Formula & Space group & System & Method & Result & experimental value \\
\hline
SnZn$_4$Te$_5$ & P3m1, trigonal & - & r²SCAN & density 5.389 g/cm³; mean distance to the nearest neighbour 2.681 Å; lattice constant a 4.313 Å; lattice constant c 38.95 Å; mean distance from the Sn site to its 4 nearest neighbours 3.134 Å & - \\
HfNiCuSi$_2$ & I-4m2, tetragonal & - & AM05 & volume 13.4 Å³/atom & - \\
AlSb & - & under biaxial strain of -0.75% in the (110) plane & DD-PBE0 & calculated band gap 1.60 eV & unstrained AlSb (F-43m): band gap 1.6 eV \\
La$_3$AlO & Pm-3m, cubic & applied [110]–[001] shear of +2.25% & mBEEF & density of states within about 0.2 eV of the Fermi level 0.621 states/eV per atom; energy relative to the unstrained cell 1.218 meV/atom; shear stress 0.729 GPa & - \\